DFT results

tetragonal Ca$_2$ZnAs$_2$ (No. 139) by PBEsol → lowest q = 0 optical phonon frequency ν$_{opt}$ (minus sign if imaginary) 37.66 cm⁻¹
beta-mercuric sulfide (No. 216) by PBEsol → calculated band-gap energy 0.0 eV [expt.: HgS (F-43m): optical gap 0.54 eV (film, absorption edge from transmission and reflection)]
rhombohedral ordered Ga$_{0.5}$Al$_{0.5}$Sb (No. 166) by revPBE → density of electronic states g(E) within roughly 0.2 eV on either side of the Fermi level 0.530 states/eV per atom, mean Fermi velocity ⟨v$_F$⟩ 8.889 10⁵ m/s
zinc-blende Si$_{0.5}$Ge$_{0.5}$ (No. 216), -1.5% (001) biaxial strain, out-of-plane dimension fixed by GFN1-xTB (tight binding) → strain energy 5.870 meV/atom, average of the two in-plane principal stresses (tension taken as positive) -2.817 GPa
Ca3SiN (Pm-3m), on the lattice of Ca3GeN by r²SCAN → mean free path of electrons at 300 K 3.912 nm
trigonal ordered GaP$_{0.5}$As$_{0.5}$ (No. 156) by PET-OMAD-S (machine-learned potential) → modulus of rigidity (Hill average) 40.30 GPa, polycrystalline Young's modulus (Hill) 101.5 GPa, C11 131.2 GPa, C12 50.96 GPa, C13 29.47 GPa, C33 148.9 GPa
tetragonal lithium carbodiimide (No. 139), under 3 GPa pressure by PW91 → hole conductivity effective mass (directional harmonic mean) 1.101 m0
rock-salt strontium sulphide (No. 225), under uniaxial strain of +1% in the [001] direction, other dimensions fixed by PBE → hole conductivity effective mass (directional harmonic mean) 0.524 m0, strain energy 0.957 meV/atom, axial stress under uniaxial loading (tensile positive) 1.046 GPa
cubic indium(III) phosphide (No. 216), under 6 GPa pressure by WC → calculated band-gap energy 0.9 eV [expt.: InP (F-43m) at ambient pressure: band gap 1.34 eV (298 K)]
trigonal Ag$_2$Ga$_3$ (No. 164) by PET-OMat-S (machine-learned potential) → bulk modulus B 65 GPa
Be3HgS4 (P-43m) by PBEsol → calculated density 4.424 g/cc, avg. NN distance r$_{NN}$ 2.185 Å, a-axis length 5.112 Å, mean bond length at the Hg site for 4-fold coordination 2.445 Å, mean bond length at the Be site for 4-fold coordination 2.147 Å
RbBiS2 (R-3m) by r²SCAN (remark: doubtful) → hole conductivity effective mass (directional harmonic mean) 0.898 m0
trigonal YScGaN$_3$ (No. 156), in the unit cell of YScInN$_3$ by mBJ → calculated lowest direct bandgap 2.733 eV
cubic niobium metal (No. 229), (001) in-plane biaxial strain of +0.75% by MACE-MPA-0 (machine-learned potential) → strain energy 1.446 meV/atom, average of the two in-plane principal stresses (tension taken as positive) 1.671 GPa
hexagonal ordered Si$_{0.5}$Sn$_{0.5}$ (No. 187), (0001) in-plane biaxial strain of -2.4% by TPSS → V/N 27 Å³/atom
rhombohedral ScY$_2$GaN$_4$ (No. 166) by PBEsol (remark: without LO-TO splitting) → highest phonon wavenumber at q = 0 (without LO–TO splitting) 603 cm⁻¹